ScAsS2 (space group C2/c, no. 15) was studied in PBEsol, where its V/N equals 21.2 A^3/atom.
Within r2SCAN, chalcopyrite CuInTe2 is found to have a V/N of 30.3 A^3/atom. When it is measured, the volume is 29.33 Å³/atom (diffraction).
VCo3Al2 (space group P4/mmm, no. 123) was studied in HSE06 (remark: doubtful: the cell isn't fully relaxed), where its V/N equals 11.9 A^3/atom.
ScCdNi4 (space group F-43m, no. 216) was studied in r2SCAN+SOC, where its V/N equals 13.2 A^3/atom.
Within PBEsol, RbYSe2 (space group R3m, no. 160) is found to have a V/N of 29.7 A^3/atom.
Within PBEsol, GaAl2P3 (space group Imm2, no. 44) is found to have a V/N of 20.3 A^3/atom.
Within r2SCAN+rVV10, NaAuF2 (space group P6_3/mmc, no. 194) is found to have a V/N of 12.8 A^3/atom.
NaLuS2 (space group R-3m, no. 166) was studied in PET-OMat-S (machine-learned potential), where its V/N equals 22.0 A^3/atom. In the lab, it shows a volume of 21.69 Å³/atom (300 K, diffraction).
BiHBr2 (space group P6_3/mmc, no. 194) was studied in r2SCAN+D3(BJ), where its V/N equals 23.7 A^3/atom.
Within GFN1-xTB (tight binding), Ga2Al3As5 (space group Cm) is found to have a V/N of 22.6 A^3/atom.
Within PET-OMAD-S (machine-learned potential), Pd9AlSn2 (space group P-3m1) is found to have a V/N of 15.2 A^3/atom.
Within HSE06, Ni2Pt (space group P-3m1, no. 164) (remark: doubtful) is found to have a V/N of 13.2 A^3/atom.
Within PBEsol, Zr2Co (space group I4/mcm, no. 140) is found to have a V/N of 17.7 A^3/atom. In the lab, Zr2Co (I4/mcm) shows a volume of 18.62 Å³/atom (diffraction).
Within r2SCAN, TaRhNiAu (space group I-4m2, no. 119) is found to have a V/N of 14.6 A^3/atom.
Y2In2S (space group R-3m) (+1% biaxial strain in the (0001) plane) was studied in PET-MAD-S 1.6 (machine-learned potential), where its V/N equals 26.7 A^3/atom.
Within optPBE-vdW, TiMo2Si2C5 (space group R3m, no. 160) is found to have a V/N of 12.0 A^3/atom.
Within HSE06, AuCuCoSn (space group P3m1, no. 156) (at 15 GPa) is found to have a V/N of 15.4 A^3/atom.
Rh3Pt6Zn2Cd (space group C2/m, no. 12) was studied in r2SCAN, where its V/N equals 14.8 A^3/atom.
layered hexagonal MgMoN2 (+2% uniaxial strain along [0001]) was studied in PBEsol, where its V/N equals 9.7 A^3/atom. In the lab, unstrained MgMoN2 (P63/mmc) shows a volume of 9.68 Å³/atom (298 K, diffraction).
BaAg2SiSe4 (space group I-42m, no. 121) (+1% biaxial strain in the (001) plane) was studied in PET-OMAD-S (machine-learned potential), where its V/N equals 25.4 A^3/atom.
Within GFN1-xTB (tight binding), Ga2AlBP4 (space group P3m1, no. 156) (+3% biaxial strain in the (10-10) plane) is found to have a V/N of 20.4 A^3/atom.
Within MEAM (force field), L12 PtNi3 (space group Pm-3m, no. 221) (+2% biaxial strain in the (110) plane) is found to have a V/N of 12.3 A^3/atom.
Within N12, HfTi2GeO8 (space group P2/m, no. 10) is found to have a V/N of 10.5 A^3/atom.
Within r2SCAN+D3(BJ), Ga4TeSe2S (space group Pm) is found to have a V/N of 25.5 A^3/atom.
Within PBEsol, BeCd2Zn2Te5 (space group Imm2, no. 44) is found to have a V/N of 29.0 A^3/atom.
Within PBEsol, SnPb3C2Ge2 (space group Pmm2, no. 25) (+1.6% biaxial strain in the (001) plane) is found to have a V/N of 24.2 A^3/atom.
Within PBEsol, SrAgP (space group P-6m2, no. 187) is found to have a V/N of 22.8 A^3/atom. Experimentally, SrAgP (P63/mmc) has a volume of 23.09 Å³/atom (diffraction).
TiVMo2O6 (space group R3, no. 146) (+3.6% biaxial strain in the (0001) plane) was studied in r2SCAN+D3(BJ)-ATM (remark: doubtful: the cells may be in different spin or electronic states, so their differences needn't come from the stated change), where its V/N equals 10.8 A^3/atom.
MoRhCu2 (space group P4/mmm, no. 123) was studied in HISS (remark: doubtful: it relaxed to a cell whose proportions differ from the given one's by over 8%), where its V/N equals 13.5 A^3/atom.
Within LDA, zinc-blende InP (space group F-43m) (+2% biaxial strain in the (110) plane) is found to have a V/N of 25.6 A^3/atom. In experiments on unstrained InP (F-43m), the volume is 25.03 Å³/atom (diffraction).
HfTiCN (space group R3m, no. 160) (at 7.5 GPa) was studied in OFR2, where its V/N equals 10.6 A^3/atom.
HfZr3Zn2 (space group P4mm, no. 99) was studied in r2SCAN, where its V/N equals 20.2 A^3/atom.